Calculated properties

| Crystal | Space group | Case | experiment | Method | Remark | Result |
|---|---|---|---|---|---|---|
| LTO La$_2$NiO$_4$ | - | - | - | r2SCAN+U | - | calculated direct gap E$_g$^dir 3.05 eV |
| triclinic Cs1 Sb2 Se4 | P$\bar{1}$, No. 2 | - | - | HSE | - | calculated direct gap E$_g$^dir 1.95 eV; calculated band gap with SOC 1.55 eV |
| α-silver gallate | R$\bar{3}$m, No. 166 | - | AgGaO2 (Pna21): volume = 13.59 Å³/atom (293 K, diffraction) | r²SCAN | - | mean atomic volume 12.0 A^3/atom |
| tetragonal Eu1 Os2 P2 | I4/mmm, No. 139 | - | - | r²SCAN | - | E$_f$ -0.79 eV atom⁻¹ |
| LiBiBr4 | C2/m | - | - | r2SCAN+rVV10, harmonic | - | r2SCAN frequency of the lowest optical mode at Γ (negative values denote imaginary frequencies) 45 1/cm; r2SCAN maximum zone-center phonon frequency without the nonanalytic correction 245 1/cm; min. cell-doubling phonon freq. (r2SCAN, imaginary as negative) 18 1/cm; wavenumber of the largest imaginary mode at the r²SCAN level (written as negative, 0 if absent) 0 1/cm; phonon cutoff frequency from r2SCAN 278 1/cm; mean vibrational frequency from the r²SCAN functional 110 1/cm |
| chalcopyrite CdSnSb$_2$ | - | copper interstitial defect (Cu$_{i}$) | - | the study of a defect (r2SCAN+rVV10, against HSE06's band edges) | - | E$_f$(defect) at E$_F$ = (E$_V$ + E$_C$)/2 for the most favorable chemical potentials 1.00 eV; ΔE$_f$ of the interstitial (E$_F$ at mid-gap, μ of the pure element) 1.00 eV |
| orthorhombic B4 Cr1 Mn2 | Immm, No. 71 | - | - | r²SCAN | - | maximum local magnetic moment 2.33 Bohr magnetons; magnetisation μ$_{0M}$ 0.72 T; magnitude of the spin polarisation of the Fermi-level density of states 42 %; ferromagnetic stabilization energy relative to the lowest competing magnetic order -23 meV per magnetic atom |
| orthorhombic Cd1 Cu2 S1 Se3 Si1 | Pmn2$_1$, No. 31 | - | - | r2SCAN+rVV10 | - | mean atomic volume 21.3 A^3/atom |
| Ba2CuScO4 | P4/mmm | - | - | the study of doping limits (r2SCAN, against HSE06's band edges) | - | n-type pinning energy below the CBM 0.73 eV; E$_{pin}$(p-type) − E$_{VBM}$ 0.51 eV |
| CdBeS2 | Pna21 | (120) surface | - | r²SCAN | - | surface energy γ 0.50 J/m^2 |
| tetragonal As1 Cu1 O1 Pr1 | P4/nmm, No. 129 | - | - | a search for surface states (r2SCAN, from the crystal's gap and with no slab) | with no slab calculated; 4f levels left out | surface band gap (semilocal DFT) 0.00 eV |
| zabuyelite (dilithium carbonate) | - | - | optical gap = 7.5 eV (roughly, between 7.1 and 7.6 eV by the onset's assumed shape, at 295 K, by reflection electron energy loss spectroscopy) | HSE | - | calculated E$_{gap}$ 7.18 eV |
| Sr3TiO5 | I4/mcm | - | - | r2SCANh | - | calculated E$_{gap}$ 4.36 eV |
| rhombohedral As1 S1 Sc2 | R$\bar{3}$m, No. 166 | chlorine interstitial defect (Cl$_{i}$) | - | r²SCAN | - | E$_{bind}$ (single Cl interstitial) -1.93 eV; relaxation volume of one Cl interstitial 36.5 Å³; M$_{tot}$(host cell + one Cl atom) − M$_{tot}$(host cell) 0.00 Bohr magnetons |
| monoclinic In32 O47 S1 | C2, No. 5 | - | - | r2SCANh | - | magnetic moment per atom 0.00 μ_B/atom |
| tetragonal Al1 Ca1 Pt2 Si1 | P4/nmm, No. 129 | (103) face | - | r²SCAN | - | vacuum work function 3.88 eV |
| tetragonal Bi2 O1 Sr4 | I4mm, No. 107 | (110) face | - | the study of adsorption in HSE06+D4 (starting from r2SCAN+rVV10's structures) | at this coverage | hydrogen adsorption energy E$_{ads}$ at the HSE06-D4 level 0.44 eV |
| triclinic F2 K9 O32 Si12 Y3 | P$\bar{1}$, No. 2 | - | - | r²SCAN | - | E$_f$ -3.04 eV atom⁻¹ |
| marcasite-type cobalt ditelluride | - | - | formation enthalpy = -19.5 kcal/mol (measured at 603-723 K, corrected to 298 K with estimated heat capacity change, emf cell) | r²SCAN | - | E$_f$ -0.17 eV atom⁻¹ |
| monoclinic Ag1 K1 S3 Zr1 | P2$_1$/m, No. 11 | - | - | r²SCAN | - | r2SCAN electronic dielectric constant 5.91 |
| orthorhombic Co1 Ge2 Pd1 | Pmc2$_1$, No. 26 | - | - | r²SCAN | - | magnetic moment per atom 0.00 μ_B/atom |
| orthorhombic calcium bismuth tantalate | - | - | volume = 13.21 Å³/atom (diffraction) | HSEsol | - | mean atomic volume 13.1 A^3/atom |
| orthorhombic Co1 Ni1 Y1 | Imma, No. 74 | (011) face | - | r²SCAN | - | ΔE$_{ads}$(CH$_3$) at the r²SCAN level -0.22 eV |
| wurtzite-kesterite Ag$_2$ZnSiS$_4$ | - | - | band gap = 3.28 eV (monoclinic, direct) | evGW0 from r2SCAN | - | minimum vertical QP gap in eigenvalue-only self-consistent GW with fixed W (evGW0) 3.40 eV |